HfCaSiGeO7 [P1, No. 1] / MACE-MPA-0+D3(BJ) (machine-learned potential) / E_form -3.05 eV per atom
MoO3-II, shear strain of +3% between the [100] and [010] directions / r²SCAN+rVV10 (remark: doubtful) / reciprocal of the direction-averaged inverse hole effective mass 1.700 m_e
Pt4CoFe3 [C2/m, No. 12] / PBEsol+DMFT / highest long-lived on-site d-electron moment in the paramagnetic (PM) phase 2.596 μB / largest instantaneous d-shell magnetic moment 2.828 μB
La8Pt2Se2TeS3 [C2/m], -2.25% biaxial strain in the (100) plane / DFT (LDA) / density of states within about 0.4 eV of the Fermi energy 0.634 states/eV per atom
Ga3AgFe2 [P4/mmm, No. 123] / DFT (r2SCAN) / net spin moment 0.63 μB per atom
H2Cd2O3 [P-3m1, No. 164] / rev-vdW-DF2 / E_form -1.10 eV per atom
Ga4NAs3 [Cm, No. 8], shear strain of +1.5% between the [010] and [100] directions / MACE-MPA-0 (machine-learned potential) / strain energy per atom 0.352 meV atom⁻¹ / shear stress 0.370 GPa
CuRh3Sc4 [P4/mmm, No. 123] / MACE-MPA-0 (machine-learned potential) / volume per atom 16.9 Å³ per atom
PbSn3Te4 [Pm-3m, No. 221] / MS1 / volume per atom 32.1 Å³ per atom
MnCaF6 [P312, No. 149] / DFT (r2SCAN) / arithmetic mean of the Voigt and Reuss shear moduli 20.13 GPa / Young's modulus E in the Hill approximation 52.74 GPa / largest single-site spin moment (m_max) 2.772 μB / energy per atom referenced to the R-3 structure 5.85 meV atom⁻¹ / νH 0.310 / longitudinal sound velocity vl (polycrystalline) 4.776 km s⁻¹
Co2Ni2GeSi [P4mm] / DFT (LDA) / density of states within about 0.2 eV of the Fermi energy 1.137 states/eV per atom / largest single-site spin moment (m_max) 0.000 μB
Cr3Se4 [P-1, No. 2], (001)-plane biaxial strain: +1.5% / HISS / net spin moment 0.00 μB per atom
orthorhombic perovskite TiMgO3 [Pnma, No. 62] / DFT (r2SCAN) / bulk elastic modulus 201 GPa; vs observed: TiMgO3 (R-3): bulk modulus = 161 GPa (single crystal, high-pressure single-crystal X-ray diffraction)
InLi2AgF6 [R3, No. 146] / SevenNet-0 (machine-learned potential) (remark: without LO-TO splitting) / highest-frequency Γ mode without LO–TO splitting 437 cm^-1
Cd3Zn3S2Se4 [Pm] / DD-r²SCANH / calculated smallest direct gap 1.965 eV
D019 GaMn3 / DFT (r2SCAN) / bulk elastic modulus 53 GPa